Simulation summary

crystal; symmetry; system; theory; remark; result; expt.
tungsten disulfide (WS₂); No. 194; +1.2% uniaxial strain along [11-20]; GFN1-xTB (tight binding); -; "hole effective mass (harmonic mean over directions) 0.624 m_0; strain energy 1.437 meV atom⁻¹; longitudinal stress in uniaxial tension (+) or compression (−) 2.213 GPa"; WS2 (single-layer 2H, P63/mmc): hole mass = 0.45 m_e (monolayer, doped, 85 K, ARPES)
Ba₂RuNbO₆; No. 123; -; DFT (PBE); -; average volume per atom 13.7 Å³ per atom; -
TiSi₄C₅; No. 160; +2.4% biaxial strain in the (11-20) plane, other dimensions held; GFN1-xTB (tight binding); -; calculated band gap 0.43 eV; -
TiMoCSn; No. 25; -; MACE-MPA-0 (machine-learned potential); -; average volume per atom 17.3 Å³ per atom; -
HfMoO₄F₂; No. 47; -; PET-OMAD-S (machine-learned potential); -; wavenumber of the lowest-lying optical phonon at the Brillouin zone centre (negative if imaginary) -277.8 cm-1; -
Li₂Be₂CTe; No. 99; at 15 GPa; r2SCAN+D3(BJ); -; density of electronic states g(E) within roughly 0.2 eV on either side of the Fermi level 0.165 states/eV per atom; -
Fe₃PtNi; No. 99; -; DFT (PBEsol); doubtful; magnetization M 1.81 μ_B/atom; -
ordered Nb₀.₅Ta₀.₅W; No. 10; -0.8% biaxial strain in the (001) plane; DFT (r2SCAN); -; "lattice parameter along the a axis 2.783 angstrom; lattice parameter b 4.517 angstrom; c 5.393 angstrom; ρ 15.93 g/cc; mean nearest-neighbour distance 2.775 angstrom; minimum distance from W to its nearest neighbors 2.774 angstrom"; -
ordered AlAs₀.₇₅P₀.₂₅; No. 215; -; DFT-LDA; -; average volume per atom 21.8 Å³ per atom; -
rocksalt lanthanum monotelluride; -; -; PET-OMat-S (machine-learned potential); -; average volume per atom 34.1 Å³ per atom; volume = 33.22 Å³/atom (diffraction)
VSiC₂; No. 186; -; DFT (PBEsol); doubtful; heat of formation 0.09 eV per atom; -
Co₃NiSi₈; No. 65; +1.6% biaxial strain in the (001) plane; DFT (PBE); -; density of electronic states g(E) within roughly 0.4 eV on either side of the Fermi level 0.270 states/eV per atom; -
VBrCl; No. 8; at 1 GPa; PBE0; -; magnetization M 0.00 μ_B/atom; -
MoSSe; No. 187; +0.5% uniaxial strain along [0001]; PBE+D3(BJ); -; "lattice parameter along the a axis 3.208 angstrom; c 12.45 angstrom; ρ 6.194 g/cc; mean nearest-neighbour distance 2.464 angstrom; minimum distance from S to its nearest neighbors 2.414 angstrom; longest S–X distance (X = first-shell neighbor) 2.414 angstrom"; -
Y₅V₂O₁₂; No. 12; -; DFT (r2SCAN); -; magnetization M 0.05 μ_B/atom; -
MoSTe; -; freestanding sheet, -1% biaxial strain in its plane; DFT (PBE); doubtful; E_vac − E_CBM 3.28 eV; -
CrB-type NdGa; -; +2% biaxial strain in the (010) plane, other dimensions held; DFT (PBE); -; magnetization M 1.79 μ_B/atom; -
Ga₂AlN₃; No. 156; -; DFT-LDA; -; hole effective mass (harmonic mean over directions) 0.625 m_0; -
SnAl₂; No. 164; -; SCAN; -; "density of electronic states g(E) within roughly 0.2 eV on either side of the Fermi level 0.456 states/eV per atom; average band velocity magnitude at EF 14.09 10⁵ m/s"; -
CuAl₂O₂S₂; No. 74; +1% uniaxial strain along [010]; SevenNet-l3i5 (machine-learned potential); -; "strain energy 0.325 meV atom⁻¹; longitudinal stress in uniaxial tension (+) or compression (−) 0.792 GPa"; -
rocksalt cadmium sulfide; No. 225; -; DFT-LDA; -; average volume per atom 19.5 Å³ per atom; CdS (F-43m): volume = 24.81 Å³/atom (diffraction)
MnNbP₂; No. 164; -; DFT (PBE); -; heat of formation -0.75 eV per atom; -
ZrTaN₂; No. 187; -; DFT (PBEsol); -; "density of electronic states g(E) within roughly 0.2 eV on either side of the Fermi level 0.464 states/eV per atom; average band velocity magnitude at EF 6.084 10⁵ m/s"; -
CdSn₃O₄; No. 221; on the lattice of CdNi3O4; PW91; -; calculated band gap 0.00 eV; -